Simulation summary

Formula	Space group	Case	Method	Result	experiment
Ag2CdSiTe3S	Cm, No. 8	-	DFT-HSE06	calculated bandgap 1.1 eV	-
Th2Pd2Sb	P4/mbm	-	DFT-r2SCAN	B_0 110 GPa	-
Fe2GeO5	P-1	-	DFT-r2SCAN	calculated density 4.98 g cm⁻³; energy above the lowest-energy combination of other phases 54 meV per atom; energy of cohesion 5.11 eV/atom	-
ilmenite-type CuVO3	R-3, No. 148	N-on-O substitution (N_O)	r2SCAN, against HSE06's band edges	energy separation between the deepest defect level and the nearest band edge 0.07 eV; acceptor transition level of the dopant relative to the valence-band maximum 0.07 eV	-
CdZn2O3	Cc	-	the study of doping limits (r2SCAN, against HSE06's band edges)	n-type Fermi-level limit below E_C -1.978 eV; lowest Fermi level attainable by p-type doping, referenced to the VBM 0.20 eV	-
SnW2O8 (010)	P2/c, No. 13	-	DFT-r2SCAN	valence band maximum below the vacuum level 9.2 eV	-
K3GaS3 (011)	P21/c, No. 14	-	DFT-r2SCAN	surface energy per unit area 0.3 J m-2	-
TaMnPt2 (103)	P4/mmm, No. 123	-	DFT-r2SCAN	surface energy per unit area 2.1 J m-2	-
α-magnesium orthogermanate	-	-	G₀W₀@r2SCAN (with r2SCAN's spin-orbit coupling added)	calculated G0W0+SOC direct band gap 6.82 eV; smallest vertical gap minus band gap by single-shot GW including spin-orbit effects 0.00 eV	-
BiSb3Se6	P21/m, No. 11	-	r2SCANh	formation energy per atom -0.3 eV/atom	-
wurtzite cadmium sulphide (10-10)	P63mc, No. 186	-	r2SCAN+rVV10	electron affinity (semilocal DFT) 4.68 eV; semilocal ionization energy 6.33 eV	CdS (P63mc): electron affinity = 4.5 eV (n-type), ionisation energy = 7.26 eV (photoemission)
La2Pd3Sn5	Ibam, No. 72	-	DFT-r2SCAN	B_0 87 GPa	-
SnIrSe	P21/c	elements: metals	r2SCAN+rVV10	energy cost of the most favourable interchange of two atoms of different species 4.40 eV	-
monoclinic Ni4B3 (110)	-	no spin	DFT-r2SCAN	surface energy per unit area 2.2 J m-2	-
Y2W2O7	R3m, No. 160	-	DFT-r2SCAN	net magnetic moment μ 0.0 μB per atom	-
Nb3Ir5	Cmmm, No. 65	-	DFT-r2SCAN	B_0 291 GPa	-